Simulation summary

Ca2ScAg3 [P4/mmm]
functional: DFT-PBEsol
resistivity at 300 K: 16.2 μΩ cm

V2CuC [R3m, rhombohedral]
functional: PET-OMAD-S (machine-learned potential)
shear modulus (Hill average): 77.67 GPa
Young's modulus (Hill average): 203.3 GPa
elastic constant C11: 297.7 GPa
elastic constant C12: 111.0 GPa
elastic constant C13: 125.9 GPa
elastic constant C33: 276.5 GPa

C2HgN2 [I-42d], at 0.5 GPa
functional: HSE06+D3(BJ)
volume: 19.4 Å³/atom
experimental value: C2HgN2 (I-42d) at ambient pressure: volume 20.90 Å³/atom (diffraction)

Zr3Mo2 [R-3m]
functional: hybrid DFT (HSE06)
volume: 19.7 Å³/atom

GaGeSb2 [R-3m, rhombohedral]
functional: DFT (LDA)
volume: 22.9 Å³/atom

BeZn3STe3 [R3m, rhombohedral]
functional: DFT (r2SCAN)
hole mass (harmonic mean over directions): 0.274 m_e

LiSrCuF6 [P312, trigonal]
functional: TM
magnetic moment: 0.22 μB/atom

CdAu2Ag6Zn3 [C2/m, monoclinic]
functional: DFT (LDA)
density of states within about 0.4 eV of the Fermi level: 0.259 states/eV per atom

Zr2Ni2AlSb [I-42d, tetragonal]
functional: DFT-PBEsol
remark: without LO-TO splitting
highest zone-center phonon: 325 cm-1

Cs2AgIrCl6 [P-3m1]
functional: DFT (LDA)
remark: doubtful: it includes the strain energy of another functional's geometry
formation energy: -1.28 eV/atom

Fr2K3I2Br3 [C2/m]
functional: PET-MAD-S 1.6 (machine-learned potential)
lowest optical phonon at the zone centre (negative if imaginary): 22.02 cm⁻¹

ordered Mg0.5Zn0.5Y [P4/mmm, tetragonal]
functional: vdW-DF2
volume: 26.0 Å³/atom

HfNi5 [Cmmm, orthorhombic], biaxially strained by +1.5% in the (100) plane
functional: DFT-PBEsol
energy relative to the unstrained cell: 4.028 meV/atom
mean in-plane stress, positive in tension: 3.361 GPa

Gd3As2Bi [P-3m1, trigonal]
functional: hybrid DFT (HSE06)
density of states within about 0.2 eV of the Fermi level: 0.136 states/eV per atom
spin polarisation near the Fermi level: 23.14 %
largest spin moment on one atom: 7.070 μB

Cs2CaCdP2 [P-4m2, tetragonal]
functional: PET-OMAD-S (machine-learned potential)
volume: 30.3 Å³/atom

BaMgW2O8 [I-4m2, tetragonal]
functional: DSH
calculated smallest direct gap: 7.575 eV

Li2Tl2STe3 [C2, monoclinic]
functional: hybrid DFT (HSE06)
remark: doubtful: it includes the strain energy of another functional's geometry
formation energy: -0.58 eV/atom

AgCuAl2Se4 [I-42m]
functional: DFT-PBEsol
formation energy: -0.56 eV/atom

BiSb3 [R-3m, rhombohedral]
functional: HISS
calculated band gap: 0.00 eV

CsZnGaF6 [P312, trigonal]
functional: DFT-PBEsol
lowest optical phonon at the zone centre (negative if imaginary): 56.62 cm⁻¹
mean electronic relative permittivity: 2.132
long-wavelength refractive index (mean over directions): 1.460
birefringence (extraordinary less ordinary index): -0.025

Cs2OsO2F4 [C2/m, monoclinic], +1.2% [001] uniaxial strain
functional: AM05
calculated band gap: 1.25 eV

LiMgSb [P6_3mc, hexagonal]
functional: DFT-PBEsol
calculated band gap: 0.96 eV

V2Co3Al [P4/mmm]
functional: PBEsol+SOC
density of states within about 0.2 eV of the Fermi level: 0.828 states/eV per atom
largest spin moment on one atom: 1.276 μB
largest orbital moment on one atom, in size: 0.039 μB

HfMoZrCN2 [Cmcm, orthorhombic], pressure: 16 GPa
functional: DFT (r2SCAN)
lattice constant a: 4.449 Å
lattice constant b: 13.32 Å
lattice constant c: 4.434 Å
density: 10.25 g/cm³
mean distance to the nearest neighbour: 2.179 Å
shortest distance from N to its first shell of neighbours: 2.186 Å

BiSbTe2Br2 [Pm, monoclinic]
functional: MACE-MPA-0+D3(BJ) (machine-learned potential)
remark: without LO-TO splitting
highest zone-center phonon: 174 cm-1

Ni5AlAs [P4/mmm, tetragonal]
functional: DFT (r2SCAN)
formation energy: -0.37 eV/atom

Hf2InAlC [P4/mmm, tetragonal]
functional: vdW-DF-cx
calculated band gap: 0.00 eV

wurtzite GaAs [P63mc], -1% biaxial strain in the (11-20) plane
functional: PET-OMAD-S (machine-learned potential)
energy relative to the unstrained cell: 1.771 meV/atom
mean in-plane stress, positive in tension: -1.289 GPa

Pt3Ag2Cu [P-3m1, trigonal]
functional: OFR2
density of states within about 0.2 eV of the Fermi level: 0.414 states/eV per atom

MgCdSSe [P3m1, trigonal], pressure: 3 GPa
functional: DFT-PBEsol
lowest optical phonon at the zone centre (negative if imaginary): 23.71 cm⁻¹
mean electronic relative permittivity: 5.474
long-wavelength refractive index (mean over directions): 2.340

Ni2Cu3 [C2/m]
functional: DFT-PBEsol
remark: without LO-TO splitting
highest zone-center phonon: 263 cm-1

Zr4Pt4PbGeSn2 [Cm]
functional: PET-OMAD-S (machine-learned potential)
shear modulus (Hill average): 59.00 GPa
Young's modulus (Hill average): 154.6 GPa
highest zone-centre vibration of the computed cell: 225.9 cm⁻¹
Poisson's ratio (Hill average): 0.310
longitudinal speed of sound in a polycrystal: 4.413 km/s
transverse speed of sound in a polycrystal: 2.315 km/s